r2SCAN+rVV10 gives Cd2Se3S (P21) a mean atomic volume of 23.5 Å3/atom.
Meep, on r2SCAN with the gap of HSE06 predicts that BaBi3O4SeBr (P4/nmm) has an extinction ratio of the wire-grid polarizer at 248 nm of 45.3 dB and a wire grid polariser transmission at 248 nm of 38 %.
r2SCAN+rVV10 gives Cs3VTe3S (Pnma) a magnetization M of 0.00 μB per atom.
vdW-DF-cx predicts that rhombohedral O3SbY (R-3) has a ΔH_f of -2.45 eV per atom.
r2SCAN+rVV10 predicts that monoclinic Ag2HgO2 (P21/c) has a density ρ of 9.01 g/cm^3, a decomposition energy (negative if stable) of 79 meV per atom and an energy of cohesion of 2.77 eV per atom.
optB86b-vdW predicts that Sc2Ti (P6/mmm) has a ΔH_f of 0.14 eV per atom.
As measured, NZr (Fm-3m) has a bulk modulus of 216 GPa (single crystal, from measured single-crystal elastic constants). r2SCAN+rVV10 gives rhombohedral NZr (R-3m) an incompressibility of 263 GPa.
r2SCAN+U+rVV10 predicts that tetragonal CoKO2 (P4/nmm) (remark: the magnetic order is undecided) has a maximum magnetic moment on an individual atom of 2.68 μ_B and a saturation magnetization of 0.00 T.